Calculated properties

We ran optB88-vdW on a nanosheet of alpha-germanium monoselenide in Pnma (3 layers) and found that its electron affinity is 3.88 eV. When GeSe (Pnma) is measured, the electron affinity is 4.27 eV (ionisation energy less the band gap).

We ran DFT (PBE) on a monoclinic Ge3SiSn2(010) slab in Cm (4.2 Å film, hydrogen-capped) and found that its electron affinity is 2.83 eV.

We ran HSE06@PBE on a tetragonal aluminium tantalate(110) slab in I4_1md (6.9 Å film) and found that its electron affinity is 3.87 eV.

When a nanosheet of rhombohedral BiSbSnTe4 in R3m (2 layers) is calculated with DFT-LDA (remark: doubtful), the electron affinity is 4.51 eV.

When the (11-20) surface of CdZnSe2 in R3m (4.1 Å film) is calculated with revPBE, the electron affinity is 3.11 eV.

When a nanosheet of HSi3 (with Br for the outermost H) is calculated with WC, the electron affinity is 4.37 eV.

We ran HSE06 hybrid DFT on a cubic ordered K0.5Rb0.5Au(110) slab in Fm-3m (11.6 Å film) and found that its electron affinity is 2.57 eV.

We ran r2SCAN+D3(BJ) on a nanosheet of monoclinic indium monoselenide (3 layers) and found that its electron affinity is 3.93 eV. As measured, InSe (layered, R3m) has an electron affinity of 4.45 eV (few layers).

When a nanosheet of beta-lead monoxide in Pbcm (2 layers) is calculated with r2SCAN+rVV10, the electron affinity is 2.23 eV.

We ran WC on a nanosheet of Pb3S2Se2Sn (remark: doubtful) and found that its electron affinity is 3.18 eV.

We ran DFT (PBE) on a hexagonal ordered Cs3OI0.5Cl0.5(11-20) slab in P-6m2 (12.2 Å film) and found that its electron affinity is 1.16 eV.

When the (11-20) surface of GaAlN2 in P3m1 (6.3 Å film) is calculated with HSE06@PBE, the electron affinity is 3.21 eV.

When the (001) surface of LiAlO2 in P41212 (4.7 Å film) is calculated with HSE06@PBE, the electron affinity is 2.27 eV.

We ran DFT (PBEsol) on an orthorhombic chromium tantalate(010) slab in Cmmm (6.6 Å film) and found that its electron affinity is 4.50 eV.

We ran DFT (PBEsol) on a (100) thin film of zirconium dioxide (about 7 Å thick) and found that its electron affinity is 4.02 eV.

When a tetragonal GeSi5(100) slab in I-4m2 (3.9 Å film, hydrogen-capped) is calculated with HSE06@PBE, the electron affinity is 2.59 eV.

When a sheet of BiSb5Te9 in Cm (2 layers) is calculated with HSEsol, the electron affinity is 4.39 eV.

When the (10-10) surface of w-BN in P63mc (8.8 Å film) is calculated with DFT (PBE), the electron affinity is 2.68 eV. Experiment gives BN (cubic, F-43m) an electron affinity of -0.3 eV.

We ran DFT (PBEsol) on a rhombohedral Li2O6SbTa(11-20) slab in R-3 (10.3 Å film) and found that its electron affinity is 4.84 eV.

When a nanosheet of orthorhombic AsGeSe in Pnna (2 layers) is calculated with PBEsol+D3(BJ), the electron affinity is 3.77 eV.

We ran HSE06@PBE on a monoclinic ordered AlP0.5Sb0.5(010) slab in Cm (6.2 Å film) (remark: doubtful: the step to a band edge, which was taken from another method's bands, may not hold here) and found that its electron affinity is 4.84 eV.

When a delafossite copper gallium oxide(11-20) slab (8.9 Å film) is calculated with r2SCAN+D4, the electron affinity is 3.71 eV.

When the (010) surface of Ge3Si6C in Cm (7.5 Å film) is calculated with DFT (PBE), the electron affinity is 4.53 eV.

We ran HSE06@PBE on a nanosheet of BiI2LaO2 (remark: doubtful) and found that its electron affinity is 4.64 eV.